First-principles data

K3SeTaTe3 (No. 160), uniaxial strain ε = +2.4% along [1-100] | r2SCAN | V/N: 38.0 Å³/atom
Pd4S (No. 114), uniaxial strain ε = +3.6% along [100] | PET-OMat-S (machine-learned potential) (remark: without LO-TO splitting) | highest Γ-point phonon frequency: 299 cm-1
AlV2 (No. 63), +1% (010) biaxial strain | HSE06 | N(E) within ~0.2 eV of EF: 0.546 states/eV per atom | total energy per atom referenced to zero strain: 1.623 meV atom⁻¹ | direction-averaged in-plane stress σip (positive for tension): 2.055 GPa
Cl4MoOTl (No. 5), +1.5% (100) biaxial strain | r2SCAN | highest spin moment of any atom: 0.466 μB
BaSi (Pnma) | r2SCAN | V/N: 31.3 Å³/atom [lab value: BaSi (Cmcm): volume = 30.97 Å³/atom (diffraction)]
BaSr2ZrSn2O9 (P3m1) | r2SCAN (remark: without LO-TO splitting) | highest Γ-point phonon frequency: 819 cm-1
Ir2Nb3Zr3 (No. 25) | HSE06 | calculated band gap: 0.00 eV
O2Ti (No. 12) | MS0 | V/N: 11.8 Å³/atom [lab value: O2Ti (P42/mnm): volume = 10.39 Å³/atom (300 K, diffraction)]